Simulation summary

At the r2SCANh level, perovskite LuGaO<sub>3</sub> (Pnma) shows an average volume per atom of 10.6 A^3/atom.
According to r2SCAN, Zr<sub>6</sub>CdTl intermetallic (Fm-3m) has an average volume per atom of 22.2 A^3/atom.
According to r2SCAN+U, lanthanum magnesium titanium oxide (La<sub>2</sub>MgTiO<sub>6</sub>) (P2<sub>1</sub>/c) has an average volume per atom of 12.2 A^3/atom. Experimentally, it has a volume of 12.10 Å³/atom (diffraction).
At the r2SCAN level, SrGaTaO5 (C2/c) shows an average volume per atom of 13.6 A^3/atom.
At the r2SCAN level, Ge<sub>5</sub>Se<sub>6</sub> (C2/m) shows an average volume per atom of 22.8 A^3/atom.
At the r2SCANh level, calcium bismuth telluride (Ca<sub>3</sub>Bi<sub>2</sub>Te<sub>6</sub>) (R-3m) shows an average volume per atom of 34.4 A^3/atom.
According to r2SCAN+rVV10, Ca₂AsBr (R-3m, rhombohedral) has an average volume per atom of 27.8 A^3/atom.
According to r2SCAN, LiAsO3 (C2/c) has an average volume per atom of 11.6 A^3/atom. Experimentally, it has a volume of 11.80 Å³/atom (diffraction).
At the r2SCAN level, radium aluminum oxide (Ra<sub>4</sub>Al<sub>2</sub>O<sub>7</sub>) (P2<sub>1</sub>/c) shows an average volume per atom of 18.3 A^3/atom.
At the r2SCAN level, ThCr2Si2-type SrCo<sub>2</sub>Si<sub>2</sub> (I4/mmm) shows an average volume per atom of 16.6 A^3/atom.
At the HSE06 level, Rb<sub>2</sub>SbF<sub>5</sub> (Cmcm) shows an average volume per atom of 20.1 A^3/atom.
At the r2SCAN level, hafnium zirconium nitride (Hf<sub>2</sub>Zr<sub>2</sub>N<sub>3</sub>) (C2/m) shows an average volume per atom of 13.5 A^3/atom.
At the r2SCAN+rVV10 level, ZnIn2S4 (R3m) shows an average volume per atom of 22.7 A^3/atom. In the lab, ZnIn2S4 (R3m) shows a volume of 22.90 Å³/atom (diffraction).
At the r2SCANh level, NiAlTeO6 (Pc) shows an average volume per atom of 9.7 A^3/atom.
According to r2SCAN, hafnium niobium carbide (Hf<sub>2</sub>NbC<sub>3</sub>) (P-3m1) has an average volume per atom of 12.0 A^3/atom.
At the r2SCAN level, chromium silicide (Cr<sub>5</sub>Si) (Cmmm) shows an average volume per atom of 12.3 A^3/atom.
According to r2SCAN, Ti<sub>3</sub>VC<sub>3</sub>N (R3m) has an average volume per atom of 9.6 A^3/atom.
According to r2SCAN, SrPd4Si2 (Cmmm) has an average volume per atom of 17.4 A^3/atom.
According to r2SCAN+rVV10, anorpiment (As<sub>2</sub>S<sub>3</sub>) (P-1) has an average volume per atom of 24.6 A^3/atom. In the lab, As2S3 (P-1) shows a volume of 24.42 Å³/atom (diffraction).
At the r2SCAN+U level, silver titanium fluoride (AgTiF<sub>6</sub>) (P-1) shows an average volume per atom of 13.9 A^3/atom. Experimentally, it has a volume of 14.10 Å³/atom (diffraction).
According to r2SCAN, BaIn2O4 (P63) has an average volume per atom of 18.5 A^3/atom. As measured, BaIn2O4 (P21/c) has a volume of 14.68 Å³/atom (diffraction).
At the HSE06 level, zirconium titanium indium nitride (ZrTiInN) (P-3m1) shows an average volume per atom of 15.8 A^3/atom.
According to r2SCAN+rVV10, ZrMnAl intermetallic (Amm2) has an average volume per atom of 17.1 A^3/atom.
At the r2SCAN+rVV10 level, Zr6CuBi2 (P-62m) shows an average volume per atom of 22.2 A^3/atom.